Calculated properties

GeSiN$_{2}$O (Cm, #8), uniaxially strained by -1.5% along [100] by PBE → volume 13.0 Å³ per atom
elemental iron (Fm-3m, #225) by r2SCAN (remark: doubtful) → bulk modulus 315 GPa; vs experiment: Fe (phase not stated): bulk modulus 168 GPa (single crystal, 77 K, from single-crystal elastic constants)
NbMo$_{2}$N$_{3}$ (P-3m1, #164) by PBEsol → density of states within about 0.4 eV of the Fermi level 0.428 states/eV per atom
ZrTi3O8 (Cm), +2% biaxial strain in the (010) plane by rigid-ion Morse (force field) → volume 12.5 Å³ per atom
In$_{3}$GaAs$_{4}$ (R3m, #160), biaxial ε$_{∥}$ = +1.6%, (0001) plane by HSE06 → calculated band gap 0.25 eV; vs experiment: unstrained In0.75Ga0.25As (alloy, F-43m): band gap 0.57 eV (12 K, band-to-band photoluminescence peak)
L12 Pt$_{3}$Pb by optB88-vdW → bulk modulus 176 GPa
SnSi3O8 (C2) by PBEsol → formation energy -2.50 eV per atom
high tridymite (silicon(IV) oxide), [1-100]–[11-20] shear strain: +1.5% by BKS (force field) → energy relative to the unstrained cell 0.605 meV/atom, shear stress 0.764 GPa
β-titanium by GFN1-xTB (tight binding) (remark: doubtful: the cell is unstable against strain in DFT) → elastic constant C11 107.3 GPa, elastic constant C12 152.9 GPa, elastic constant C44 93.78 GPa
InGaSe$_{3}$ (P6$_{3}$/mmc, #194) by PET-MAD-S 1.6 (machine-learned potential) → formation energy -0.50 eV per atom
ErZnPb (F-43m, #216), biaxial ε$_{∥}$ = +1.5%, (001) plane by PBEsol (remark: not the ground state) → magnetic moment 0.78 μB per atom
Al$_{2}$B$_{2}$N$_{3}$As (Pmm2, #25) by PBE → density of states within about 0.2 eV of the Fermi level 0.162 states/eV per atom
NaInTe$_{2}$ (I4/mcm, #140) by PBE → formation energy -0.63 eV per atom
IrAg (Cmmm, #65) by LDA → density of states within about 0.2 eV of the Fermi level 1.031 states/eV per atom, mean Fermi velocity 4.042 10⁵ m/s
VTiGe$_{2}$Si$_{2}$ (F222, #22) by PET-OMat-S (machine-learned potential) → bulk modulus 140 GPa
GeInScSe4 (I-4m2) by PBEsol → formation energy -0.74 eV per atom